| Crystal | Symmetry | Theory | Result |
|---|---|---|---|
| hübnerite (WMnO4) | - | a Pourbaix diagram (r²SCAN+U, with tabulated energies of ions and oxides) | largest share of its atoms other than O and H that dissolve or leave as gas at pH 0 from 1.23 to 1.8 V 50 %; volume of the solids with oxygen that it turns into where it is least stable at pH 0 from 1.23 to 1.8 V, over its own 0.8; largest driving force to decompose in water at pH 0 from 1.23 to 1.8 V 0.35 eV per atom |
| nickel vanadium sulfide Ni3V2S6 | No. 148 | r²SCAN | magnetic moment 0.18 μB/atom |
| cobalt palladium chloride CoPd2Cl6 | No. 162 | r²SCAN+U | volume 22.8 Å³/atom |
| Eu5Nb4O20As | No. 15 | r²SCAN | formation energy -2.98 eV/atom |
| K2CoMo3O11 | C2/c | r²SCAN+U | density 4.82 g/cm³; energy above competing phases 119 meV/atom |
| SbBr2F | No. 4 | r²SCAN+D4 | formation energy -1.25 eV/atom |
| mercury cadmium sulfide Hg4CdS5 | No. 5 | r²SCAN | volume 26.5 Å³/atom |
| ThCr2Si2-type Pd2BaAs2 | - | r²SCAN | formation energy -0.83 eV/atom |
| cesium iron fluoride CsFe2F7 | No. 38 | r²SCAN+U | density 4.04 g/cm³; energy above competing phases 3 meV/atom |
| sodium lanthanum nickel oxide NaLaNiO4 | No. 129 | r²SCAN+rVV10 | calculated band gap 0.00 eV |
| iron molybdenum oxide FeMoO4 | No. 139 | r²SCAN+U | largest atomic moment 3.88 μB; magnetisation 0.10 T; size of the spin polarisation at Fermi level 56 %; lead of parallel spins over the best other order -61 meV per magnetic atom |
| intermetallic Sc2HgAl | No. 225 | r²SCAN | magnetic moment 0.05 μB/atom |
| rubidium tantalum sulfide Rb3TaS4 | No. 217 | r²SCAN | electronic permittivity by r2SCAN 3.47 |
| lithium lutetium yttrium oxide Li2LuYO4 | No. 26 | HSE06 | calculated least direct gap 6.30 eV; density 5.90 g/cm³; energy above competing phases 1 meV/atom |
| gadolinium yttrium zirconium nitride GdYZr3N5 | No. 160 | r²SCAN | density 7.51 g/cm³; energy above competing phases 4 meV/atom; cohesive energy 6.85 eV/atom; states at Fermi level 0.27 per eV per atom |
| ScFe4P12 | Im-3 | r²SCAN | magnetic moment 0.00 μB/atom |